DFT results

When CuAu-ordered InGaP2 is calculated with DFT (r2SCAN), the cell volume per atom is 23.0 Å³ per atom.

When CdMg3O4 [P-4m2] is calculated with DFT (r2SCAN) (remark: doubtful), the cell volume per atom is 12.9 Å³ per atom.

When In3P2As [P3m1] (-1.5% biaxial strain in the (0001) plane) is calculated with GFN1-xTB (tight binding), the cell volume per atom is 26.6 Å³ per atom.

We ran DFT (PBE) on orthorhombic PbSnS2 [Pmm2, No. 25] and found that its cell volume per atom is 26.4 Å³ per atom.

When orthorhombic Ag6ZnSn [Pmm2, No. 25] (at a pressure of 5 GPa) is calculated with DFT (PBEsol), the cell volume per atom is 16.4 Å³ per atom.

We ran DFT (r2SCAN) on tetragonal BaSrHf2O6 [P4/mmm, No. 123] (ε_[001] = +1%, uniaxial) and found that its cell volume per atom is 14.2 Å³ per atom.

We ran CHGNet 0.3.0 (machine-learned potential) on yavapaiite-type BaGeP2O8 (ε_[100] = -2%, uniaxial) and found that its cell volume per atom is 13.5 Å³ per atom. As measured, unstrained BaGeP2O8 (C2/m) has a volume of 12.95 Å³/atom (293 K, diffraction).

When monoclinic Sn2Ge5Si [C2, No. 5] is calculated with SevenNet-l3i5+D3(BJ) (machine-learned potential), the cell volume per atom is 24.9 Å³ per atom.

When hexagonal Pt6GeSi2 [P-6, No. 174] (+3% (0001) biaxial strain) is calculated with rev-vdW-DF2, the cell volume per atom is 15.3 Å³ per atom.

When trigonal PtCuAl [P3m1, No. 156] (at a pressure of 9 GPa) is calculated with PET-OMat-S (machine-learned potential), the cell volume per atom is 13.6 Å³ per atom.

We ran DFT (PBEsol) on trigonal MgCdZn2S4 [P3m1, No. 156] and found that its cell volume per atom is 21.4 Å³ per atom.

We ran PET-OMAD-S (machine-learned potential) on Nb2S5 [I4/mmm] (at 2 GPa) and found that its cell volume per atom is 32.3 Å³ per atom.